Simulation summary

Formula; Space group; Case; measured; Method; Remark; Result
K2TeBr2F4; I4/mmm; -; -; HSE06; -; calculated band gap 2.85 eV
Ta3Ni3BP2; P-62m; -; -; r2SCAN; -; "crystallographic density Dx 11.96 g/cm^3; atomisation energy per atom 6.36 eV/atom; Fermi-level density of states 0.55 per eV per atom"
AlTi4N3; P6_3/mmc; -; bulk modulus = 216 GPa (powder, synchrotron X-ray diffraction in a diamond anvil cell to 55 GPa); r2SCAN; -; incompressibility 213 GPa
calcium magnesium nitride; P-3m1; -; -; PBE; -; net magnetic moment μ 0.00 Bohr magnetons per atom
KBiHfS4; P21/m; -; -; r2SCAN+rVV10; -; net magnetic moment μ 0.00 Bohr magnetons per atom
Ru2FeGa; Fm-3m; double counting: fixed, kelvin: 600; -; PBEsol+DMFT at 600 K with a fixed double counting, paramagnetic; -; "DMFT gap in the paramagnetic phase 0.0 eV; largest long-lived local moment of the paramagnet along a single axis from dynamical mean-field theory 2.6 μ_B; largest DMFT instantaneous on-site magnetic moment (z component) 2.81 μ_B"
Mg3SiTe; P4/nmm; -; -; r2SCAN+rVV10; -; cell volume per atom 25.5 Å^3/atom
Rb2PbO3; Cmc2_1; -; -; HSE06; -; calculated lowest direct bandgap 2.82 eV
MnIr3Ga2; P4/mmm; -; -; r2SCAN; -; cell volume per atom 13.9 Å^3/atom
Ca2AcRuO6; P2_1; -; -; r2SCAN; -; "crystallographic density Dx 6.16 g/cm^3; decomposition energy (negative if stable) -30 meV atom⁻¹; atomisation energy per atom 5.81 eV/atom"
magnesium bromate; P2_1; -; -; r2SCAN; -; cell volume per atom 14.5 Å^3/atom
V3W2Os3; Pmm2; -; -; the learned potential PET-OMATPES, at its own relaxed structure and not DFT's; -; "equilibrium volume V0 from a machine-learned potential 14.43 Å^3/atom; formation energy predicted by a machine-learning potential -0.202 eV/atom; energy above competing phases from a machine-learned potential 48 meV atom⁻¹"
RbCaSb; P-6m2; -; -; r2SCAN+rVV10; -; "crystallographic density Dx 3.10 g/cm^3; atomisation energy per atom 2.67 eV/atom"
Na2Au9Zn8; R-3m; -; -; r2SCAN; -; net magnetic moment μ 0.00 Bohr magnetons per atom
BaSrFe2O4; I-42m; -; -; r2SCAN+U+rVV10; -; "crystallographic density Dx 5.64 g/cm^3; decomposition energy (negative if stable) 71 meV atom⁻¹"
NaCaCl3; Cmcm; -; -; PBEsol; -; cell volume per atom 26.4 Å^3/atom
LuPt2Si2; Cmme; -; -; r2SCAN; -; "crystallographic density Dx 12.33 g/cm^3; decomposition energy (negative if stable) -17 meV atom⁻¹; atomisation energy per atom 6.09 eV/atom; Fermi-level density of states 0.39 per eV per atom"
Sr3CrSbO7; I4mm; -; -; r2SCAN+U; -; cell volume per atom 13.4 Å^3/atom
Lu3Y2P4; R-3m; -; -; r2SCAN+rVV10; -; "decomposition energy (negative if stable) 40 meV atom⁻¹; Fermi-level density of states 0.36 per eV per atom"
Ba2SrPuO6; P21/c; -; -; r2SCAN; the magnetic order is undecided; "maximum atomic magnetic moment μ_max 2.05 μ_B; μ_0M_s 0.00 T; magnetic energy difference ΔE = E_other − EFM (lowest-energy other order) -1 meV per magnetic atom"
KMgBr3; R3m; -; -; HSE06; -; calculated band gap 4.49 eV
K2AgCuF6; P2_1/c; -; -; r2SCAN; -; "maximum atomic magnetic moment μ_max 1.03 μ_B; μ_0M_s 0.00 T; magnetic energy difference ΔE = E_other − EFM (lowest-energy other order) -50 meV per magnetic atom"
ScWCl6; Fm-3m; -; -; r2SCANh; -; cell volume per atom 29.4 Å^3/atom
Li4SmPb2; Imma; -; -; r2SCAN; -; "crystallographic density Dx 6.21 g/cm^3; decomposition energy (negative if stable) 100 meV atom⁻¹; Fermi-level density of states 0.23 per eV per atom"
Sn2OF5; C2/m; -; -; PBE; -; formation energy per atom -2.26 eV/atom
silicon diarsenide; P-3; -; SiAs2 (Pa-3): volume = 18.21 Å³/atom (diffraction); r2SCAN+rVV10; -; cell volume per atom 22.2 Å^3/atom
C15 YCo2; -; compare: mixture; volume = 15.65 Å³/atom (diffraction); PBEsol; -; "GGA-PBEsol atomic volume 14.61 Å^3/atom; energy of formation ΔEf (GGA-PBEsol) -0.193 eV/atom; PBEsol max. site moment 1.04 μ_B"
TlCdBr3; Pnma; -; -; HSE06; -; calculated band gap 3.64 eV
Fe3ZnN; R-3m; -; -; r2SCAN; -; "crystallographic density Dx 7.38 g/cm^3; decomposition energy (negative if stable) 14 meV atom⁻¹; atomisation energy per atom 4.11 eV/atom; Fermi-level density of states 0.59 per eV per atom"
CsCuS; Cmcm; -; -; HSE06, on the structure from r2SCAN+rVV10; -; high-frequency dielectric constant (HSE06) 3.62
TlCuZrS3; Cmcm; -; -; r2SCAN+rVV10; -; net magnetic moment μ 0.00 Bohr magnetons per atom
Sr2MnRuO6; P4/mmm; -; -; r2SCAN; -; "crystallographic density Dx 6.03 g/cm^3; decomposition energy (negative if stable) 28 meV atom⁻¹; atomisation energy per atom 5.33 eV/atom; Fermi-level density of states 0.15 per eV per atom"